Simulation summary

SrPd2Sb [Pmmn]; r²SCAN; density of states within about 0.4 eV of the Fermi energy 0.413 states/eV per atom
manganese(II) nitride (Mn₃N₂) [P4/mmm, #123]; GGA-PBEsol; density of states within about 0.4 eV of the Fermi energy 0.640 states/eV per atom; highest spin magnetic moment among all atomic sites 2.445 μ_B [experiment: Mn3N2 (I4/mmm): ordered moment = 3.4 μB (for Mn, 11 K, neutron powder diffraction)]
Ti₃TaC [C2/m, #12]; r²SCAN; density of states within about 0.4 eV of the Fermi energy 0.878 states/eV per atom
corundum-type vanadium sesquioxide [R-3c, #167]; vdW-DF-cx; density of states within about 0.4 eV of the Fermi energy 0.788 states/eV per atom; spin polarization around the Fermi energy 48.72 %; highest spin magnetic moment among all atomic sites 1.172 μ_B [experiment: ordered moment = 1.2 μB (for V)]
Sc6FeRu8Sn3 [Cm], close pair; r²SCAN; density of states within about 0.4 eV of the Fermi energy 0.581 states/eV per atom; spin polarization around the Fermi energy -7.27 %; net μ_spin per cell 4.873 μ_B; highest spin magnetic moment among all atomic sites 2.853 μ_B
Ba₂Mg₁₇ [R-3m, #166], neutral Mg-site vacancy (V_Mg) (12-fold site), 38 atoms per supercell; vdW-DF-cx; density of states within about 0.4 eV of the Fermi energy 0.523 states/eV per atom
LaRh4Sn6 [I-42m]; r²SCAN; density of states within about 0.4 eV of the Fermi energy 0.405 states/eV per atom
La₂Rh₄NiAs₃ [C222, #21], substitutional Pb on the As site (Pb_As) (4-fold site), 1 in every 9 substituted; GGA-PBEsol (remark: doubtful: it relaxed to a cell whose proportions differ from the given one's by over 8%); density of states within about 0.4 eV of the Fermi energy 0.807 states/eV per atom; net μ_spin per cell 0.000 μ_B; highest spin magnetic moment among all atomic sites 0.000 μ_B
A15 Mo3Sn [Pm-3n], Sc substituting for Mo, 1 in 24; GGA-PBEsol; density of states within about 0.4 eV of the Fermi energy 0.557 states/eV per atom
IrRh₂Al₈ [P1, #1], neutral Rh antisite on the Al site (Rh_Al) (site 2 of 8), 33 atoms per supercell; AM05; density of states within about 0.4 eV of the Fermi energy 0.322 states/eV per atom
Li₆FeCl₈ [Fm-3m, #225], substitutional Br on the Cl site (Br_Cl) (6-fold site), 12.5% Br-doped; PBEsol+U+SOC (remark: doubtful: the average over energy may be far from the value at the Fermi level itself, and can even change the other way); density of states within about 0.4 eV of the Fermi energy 0.187 states/eV per atom
TaMnPt₂ [P4/mmm, #123], substitutional Hf on the Ta site (Hf_Ta), 1 in every 8 substituted; r2SCAN+rVV10 (remark: doubtful: the average over energy may be far from the value at the Fermi level itself, and can even change the other way); density of states within about 0.4 eV of the Fermi energy 0.382 states/eV per atom; spin polarization around the Fermi energy -47.34 %
TiNi₄P₂ [P4₂/mnm, #136], substitutional As on the P site (As_P), 1 in every 8 substituted; r²SCAN; density of states within about 0.4 eV of the Fermi energy 0.737 states/eV per atom
Pt₅In [C2/m, #12], neutral In-site vacancy (V_In), 36 atoms per supercell; SOGGA; density of states within about 0.4 eV of the Fermi energy 1.031 states/eV per atom
MgZr₂In [P4/mmm, #123]; GGA-PBEsol; density of states within about 0.4 eV of the Fermi energy 0.822 states/eV per atom
Sr₂PtNSb [P4/mmm, #123], neutral N-site vacancy (V_N), 30 atoms per supercell; BEEF-vdW; density of states within about 0.4 eV of the Fermi energy 0.402 states/eV per atom
La3Ni8Au [Cm]; v2-sregTM; density of states within about 0.4 eV of the Fermi energy 0.662 states/eV per atom
Sn₂Ni₄SeS₅ [Cm, #8]; GGA-PBEsol; density of states within about 0.4 eV of the Fermi energy 0.556 states/eV per atom; Hill-averaged shear modulus GH 30.76 GPa; Hill-averaged Young's modulus 80.52 GPa; maximum phonon frequency at Γ (simulation cell) 343.1 cm⁻¹; ΔH_mix relative to SnNi₂Se₃ (P-3m1) and SnNi₂S₃ (P-3m1) 1.868 meV per atom; Poisson's ratio (Voigt–Reuss–Hill average) 0.309
Y₃AlN [Pm-3m, #221], substitutional Zn on the Al site (Zn_Al), 1 in every 7 substituted; GGA-PBEsol; density of states within about 0.4 eV of the Fermi energy 0.388 states/eV per atom
Ba3ScZr2O9 [P-3m1]; GGA-PBEsol; density of states within about 0.4 eV of the Fermi energy 0.618 states/eV per atom
Sc8As3PSe4 [R-3m], S substituting for Se (site 1 of 2), 1 in 8; HISS; density of states within about 0.4 eV of the Fermi energy 0.315 states/eV per atom
chromium aluminum carbide (Cr₂AlC) [R-3m, #166], substitutional Sn on the Al site (Sn_Al), 1 in every 7 substituted; LDA; density of states within about 0.4 eV of the Fermi energy 0.981 states/eV per atom; spin polarization around the Fermi energy -6.66 %; net μ_spin per cell 6.23 μ_B; highest spin magnetic moment among all atomic sites 0.482 μ_B
Nb14MoRh [P4/mmm], neutral Nb vacancy (site 1 of 5), 32-atom cell; mBEEF; density of states within about 0.4 eV of the Fermi energy 1.094 states/eV per atom
Au₃Ag₂Sn₂ [C2/m, #12]; N12; density of states within about 0.4 eV of the Fermi energy 0.313 states/eV per atom
YScPt [P31m, #157], substitutional Hf on the Y site (Hf_Y), 1 in every 9 substituted; OFR2; density of states within about 0.4 eV of the Fermi energy 0.935 states/eV per atom
Al₄HfZr₂C₆ [R3m, #160], substitutional Cd on the Al site (Cd_Al) (site 2 of 4), 1 in every 16 substituted; optB88-vdW; density of states within about 0.4 eV of the Fermi energy 0.177 states/eV per atom
InGa₄P₂Sb₃ [Cm, #8], substitutional As on the Sb site (As_Sb) (next to 2 Ga and 2 In), 1 in every 9 substituted; HSE (remark: doubtful: the average over energy may be far from the value at the Fermi level itself, and can even change the other way); density of states within about 0.4 eV of the Fermi energy 0.005 states/eV per atom
MgNbZn₂ [P4/mmm, #123], neutral Mg antisite on the Nb site (Mg_Nb), 32 atoms per supercell; GGA-PBEsol; density of states within about 0.4 eV of the Fermi energy 0.346 states/eV per atom
AuAg12Sn3 [Amm2], neutral Sn-on-Ag antisite (site 6 of 7), 32-atom cell; LDA; density of states within about 0.4 eV of the Fermi energy 0.279 states/eV per atom
PdAu₃Al [C2/m, #12], neutral N interstitial (Nᵢ), 30 atoms per supercell; GGA-PBEsol; density of states within about 0.4 eV of the Fermi energy 0.299 states/eV per atom
titanium monoselenide (TiSe) [P-6m2, #187], substitutional I on the Se site (I_Se), 1 in every 18 substituted; HSE; density of states within about 0.4 eV of the Fermi energy 0.236 states/eV per atom
Mo3VSe8 [Imm2], neutral Se vacancy (site 4 of 4), 24-atom cell; rVV10; density of states within about 0.4 eV of the Fermi energy 0.352 states/eV per atom; spin polarization around the Fermi energy -5.69 %; net μ_spin per cell 1.125 μ_B; highest spin magnetic moment among all atomic sites 0.711 μ_B